Computed values

* LuHf2Ir3Co3In3 in Imm2, orthorhombic: PBEsol+DMFT (remark: not the ground state) largest local d moment surviving at long times in the paramagnet 0.711 μB, instantaneous d-shell moment (maximum over sites) 1.534 μB, quasiparticle mass enhancement 2.301
* YVSe4 (yttrium vanadium selenide) in I4_1/amd, tetragonal: MS2 average electron effective mass 0.62 m0
* K2HgSiS3Se in Cm, monoclinic: WC average electron effective mass 0.24 m0
* MgHgC4N4S4 in I-4, tetragonal: rVV10 average electron effective mass 1.60 m0
* Mg3Pt4Zn in I4/mmm: PET-OMAD-S (machine-learned potential) atomic volume 15 Å^3/atom
* Ta2Si (tantalum silicide) in I4/mcm, tetragonal, biaxially strained by +2.4% in the (110) plane, cell otherwise fixed: GGA-PBEsol (remark: without LO-TO splitting) highest optical phonon frequency at Γ 402 cm^-1
* Ba2AgO2F in R-3m, rhombohedral: PET-OMAD-S (machine-learned potential) atomic volume 22 Å^3/atom
* ScInAl2N4 (scandium indium aluminum nitride) in R3m, rhombohedral, ε_biax = +1.5% in the (0001) plane: DFT-LDA calculated smallest valence-to-conduction band gap at the same k-point 2.466 eV
* ScAlO3 (scandium aluminum oxide) in P2_1/m, monoclinic: MACE-MPA-0 (machine-learned potential) atomic volume 12 Å^3/atom; vs experiment: ScAlO3 (Pnma): volume 9.30 Å³/atom (diffraction)
* AgBSe2 in I-42d, tetragonal: PBEsol+D3(BJ) atomic volume 18 Å^3/atom
* Cu2HgCl2Br2 in C2, monoclinic: GFN1-xTB (tight binding) average electron effective mass 0.37 m0
* chalcopyrite ZnSnSb2, uniaxial strain ∥ [110]: -3%: mBJ calculated band gap 0.3 eV; vs experiment: unstrained ZnSnSb2 (chalcopyrite, I-42d): band gap 0.4 eV
* NiC2N2SeS in Cm, monoclinic, +3% [010] uniaxial strain, lateral dimensions fixed: r²SCAN maximum site-projected spin moment 1.471 μB
* Nb-Pb compound Nb2Pb in I4/mmm, tetragonal: LDA+SOC DOS within ~0.2 eV of EF 0.477 states/eV per atom, average band velocity magnitude at EF 4.280 10⁵ m/s
* MgSn2S2Se in Immm, orthorhombic: mBEEF average electron effective mass 0.27 m0
* RbGeH3 in R3m, rhombohedral: GGA-PBEsol (remark: without LO-TO splitting) highest optical phonon frequency at Γ 1605 cm^-1
* Ag-Pt-Cu-Al compound Ag2PtCuAl2 in C2, monoclinic: HSE (remark: without LO-TO splitting) highest optical phonon frequency at Γ 442 cm^-1
* Cd2Mg2SeTe3 in R3m, rhombohedral: r²SCAN average electron effective mass 0.17 m0
* Pt-In compound Pt5In in P-62m, hexagonal: HSEsol calculated band gap 0.0 eV
* K2SrI4 (potassium strontium iodide) in C2/m, monoclinic: MS1 (remark: doubtful) orientationally averaged effective hole mass (harmonic average) 2.165 m0
* Sc2FeCuCo4C2 in I4/mmm, at 8 GPa: WC DOS within ~0.2 eV of EF 0.582 states/eV per atom
* HfTa2NbC4 (hafnium tantalum niobium carbide) in P4/mmm, tetragonal: GGA-PBEsol compression modulus 312 GPa
* monoclinic YNbO4: HSE calculated band gap 5.2 eV; vs experiment: band gap 4.1 eV
* Pd-Ag compound PdAg in Fddd, orthorhombic: HISS calculated band gap 0.0 eV
* pyrite-type SnO2 in Pa-3, +0.75% shear strain between [110] and [001]: HISS lowest zone-center optical phonon frequency (negative if imaginary) 125.6 cm^-1
* SrMgSe4 (strontium magnesium selenide) in I222, orthorhombic: WC orientationally averaged effective hole mass (harmonic average) 0.605 m0
* CaLaAlGaSi2 in C2/m: GGA-PBEsol atomic volume 22 Å^3/atom
* SrLi2GeS2Se2 in C2: DFT-LDA (remark: doubtful: it includes the strain energy of another functional's geometry) formation energy from the elements -1.2 eV atom⁻¹
* Ta-Mn-Ru compound TaMn4Ru in F-43m, cubic, ε_biax = -1% in the (111) plane: r²SCAN (remark: without LO-TO splitting) highest optical phonon frequency at Γ 294 cm^-1
* SnGe7Si4 in P1, +1.6% biaxial strain in the (001) plane, other dimensions held: HSE calculated smallest valence-to-conduction band gap at the same k-point 0.632 eV
* La-Ir-Ga compound LaIrGa3 in I4mm, tetragonal: DFT-LDA atomic volume 19 Å^3/atom
* CaZnGa4O8 (calcium zinc gallium oxide) in F-43m, cubic: r²SCAN κl,avg (300 K) 7.586 W/mK, κl,avg (300 K, no isotope scattering) 7.625 W/mK